Calculated properties

IrNaRb₂Cl₆ (P3̄m1) | GGA-PBEsol | Debye temperature derived from elastic moduli: 146.3 K
iron germanide (Pm3̄m) | r2SCAN meta-GGA | Debye temperature derived from elastic moduli: 345.6 K [experimental value: FeGe (cubic B20, P213): Debye temperature 390 K (single crystal, calorimetric, low-temperature specific heat)]